DFT results

Q: What does MEAM (force field) give for wurtzite AlN (P63mc)?
A: The V/N is 10.4 Å^3/atom.
Experimentally, it has a volume of 10.43 Å³/atom (diffraction).

Task: estimate the DFT-LDA result for InGa3P4 (P-4m2).
Answer: V/N 21.1 Å^3/atom

Q: What does PET-OMAD-S (machine-learned potential) give for Ga2AlAs2Sb (I-4m2)?
A: The V/N is 24.6 Å^3/atom.

Task: estimate the DFT-LDA result for face-centered cubic Pd (at 20 GPa).
Answer: V/N 13.2 Å^3/atom
In experiments on Pd (Fm-3m) at ambient pressure, the volume is 14.71 Å³/atom (diffraction).